DFT results

Hg1 O7 V2 Zn1 (C2/m), C2 ordering, 67% unlike pairs by HSE06 (remark: doubtful: it includes the strain energy of another functional's geometry) → energy relative to the C2 ordering with 100% unlike pairs 3.244 meV atom⁻¹
wolframite-type nickel molybdate (P2/c), under 10 GPa pressure by HSE06 → longest Mo–neighbour distance in the first coordination sphere 2.115 angstrom, volumetric change -5.228 %
Cd2 Hg2 S1 Te3 (P3m1), (0001)-plane biaxial strain: -0.5% by SevenNet-0 (machine-learned potential) → average volume per atom 34.0 Å³/atom
Cu2 Fe1 Pd8 (C2/m), biaxially strained by +2% in the (001) plane, cell otherwise fixed by MACE-MPA-0 (machine-learned potential) → strain energy Es 11.91 meV atom⁻¹, average in-plane stress (tensile positive) 6.155 GPa
Sn2GeC5 (Amm2) by PET-MAD-S 1.6 (machine-learned potential) → average volume per atom 12.3 Å³/atom
Hf1 O6 Sc1 Ta1 (P3̄1c) by HSE06 (remark: doubtful: it includes the strain energy of another functional's geometry) → formation enthalpy -3.39 eV atom⁻¹
Ga1 La1 N2 (P3₁21), under uniaxial strain of -3.6% in the [0001] direction, other dimensions fixed by MACE-MPA-0 (machine-learned potential) → strain energy Es 11.57 meV atom⁻¹, applied uniaxial stress (σ > 0 for tension) -6.887 GPa
Al7 As2 P1 Sb4 (R3m), under 2 GPa pressure by PBEsol → average volume per atom 25.3 Å³/atom
Fe2 Ni3 Pt1 Re4 (P4mm) by r²SCAN → magnetic moment per atom 0.52 μ_B/atom
Cu1 Ir3 Si4 Zr2 (P4̄m2) by PBEsol → average volume per atom 15.3 Å³/atom
Co2 Cu6 Ni3 Pt5 (P1), P1 ordering, 62% unlike pairs by BEEF-vdW → DOS near EF (about ±0.4 eV) 0.965 states/eV per atom, spin polarization near the Fermi level -44.15 %, maximum local spin moment 1.769 Bohr magnetons
ordered ZnSe₀.₂Te₀.₈ (I4̄) by MACE-MPA-0 (machine-learned potential) → elastic stiffness constant C44 29.91 GPa, VRH Poisson's ratio 0.303, longitudinal wave speed cL in a polycrystal 3.754 km/s, transverse acoustic velocity vT in polycrystalline form 1.996 km/s, Debye temperature ΘD from the average sound velocity 217.4 K
Ca1 Si1 Zn1 (P6̄m2) by r²SCAN → DOS near EF (about ±0.2 eV) 0.359 states/eV per atom, average band velocity magnitude at EF 5.137 10⁵ m/s, Voigt–Reuss–Hill shear modulus 42.78 GPa, polycrystalline Young's modulus (Hill) 103.7 GPa, elastic stiffness constant C11 153.8 GPa, elastic stiffness constant C12 38.77 GPa
Hg1 Mn6 Se7 (I4̄m2) by MACE-MPA-0 (machine-learned potential) → Voigt–Reuss–Hill shear modulus 12.77 GPa, polycrystalline Young's modulus (Hill) 34.65 GPa, elastic stiffness constant C11 61.54 GPa, elastic stiffness constant C12 25.32 GPa, elastic stiffness constant C13 34.58 GPa, elastic stiffness constant C33 50.29 GPa
Hf4Cr2IrRh (P4/mmm) by SevenNet-l3i5 (machine-learned potential) (remark: without LO-TO splitting) → highest Γ-point phonon frequency 194 cm⁻¹
K1 Sb1 Se1 Te1 (R3m) by HSE06 → D_calc 4.725 g/cc, average nearest-neighbour interatomic distance 3.047 angstrom, unit cell dimension a 4.317 angstrom, unit-cell parameter c 24.00 angstrom, mean Sb-site bond distance (CN = 6) 2.984 angstrom
As1 Ga6 Sb5 (R3) by r²SCAN → average volume per atom 27.8 Å³/atom
Ba1 Nb1 O6 Sc1 Sr1 (R3) by DD-r2SCANH → theoretical lowest direct bandgap 5.080 eV
C₁₆H₁₄IN₃O₂ (P1) by vdW-DF-cx (remark: doubtful) → CBM effective mass 7.78 m₀
Au1 Fe2 Sc3 (P4/mmm) by PBEsol → K0 126 GPa
beta-NaFeO2-type zinc germanium nitride by optB88-vdW → theoretical band gap 1.90 eV [experimental value: band gap 3.3 eV (orthorhombic, direct)]
Bi2 Cu3 K1 Rb2 (R3̄m) by HSE12 → strong-absorption edge at α = 10 × 10⁴ cm⁻¹ 2.384 eV, R at 589 nm 30.48 %, 589 nm refractive index 3.465, 589 nm extinction coefficient 0.018, 193 nm refractive index 1.065, 193 nm extinction coefficient 1.571
MnRuSi2 (P21) by PBEsol+DMFT → largest local d moment surviving at long times in the paramagnet 1.207 Bohr magnetons, maximum equal-time d-shell moment 2.219 Bohr magnetons, m*/m_band 2.178
hcp niobium (P6₃/mmc) by r²SCAN → D_calc 8.337 g/cc, average nearest-neighbour interatomic distance 2.857 angstrom, unit cell dimension a 2.857 angstrom, unit-cell parameter c 5.235 angstrom, mean Nb-site bond distance (CN = 12) 2.976 angstrom [experimental value: Nb (Im-3m): density 8.578 g/cm³ (single crystal, 300 K)]
ZrSi2-type hafnium digermanide by PBEsol → DOS near EF (about ±0.2 eV) 0.265 states/eV per atom
La1 Ru2 Si1 (Cmcm) by BLYP → DOS near EF (about ±0.2 eV) 0.631 states/eV per atom
Pb3CdSSe3 (Imm2), +2% uniaxial strain along [100] by r2SCAN+rVV10 → orientationally averaged effective hole mass (harmonic average) 0.245 m₀, strain energy Es 2.136 meV atom⁻¹, applied uniaxial stress (σ > 0 for tension) 1.270 GPa
Ta4SiC2P (P-6m2) by LDA → DOS near EF (about ±0.2 eV) 0.270 states/eV per atom
Mo1 N2 Ta1 (P6̄m2) by PBEsol → formation enthalpy -0.87 eV atom⁻¹
A15 Nb₃Ir by rMS-RPBEl → average volume per atom 16.9 Å³/atom [experimental value: volume 16.89 Å³/atom (diffraction)]
Cd1 Pb3 Se4 (I4/mmm) by evGW@r2SCAN → strong-absorption edge at α = 10 × 10⁴ cm⁻¹ 1.903 eV, R at 589 nm 49.25 %, 589 nm refractive index 5.509, 193 nm refractive index 1.046, 193 nm extinction coefficient 1.571
La2 O6 Sn1 Sr1 (R3), R3 ordering, 40% unlike pairs by MS2 (remark: doubtful: it includes the strain energy of another functional's geometry) → energy relative to the R3 ordering with 71% unlike pairs 8.369 meV atom⁻¹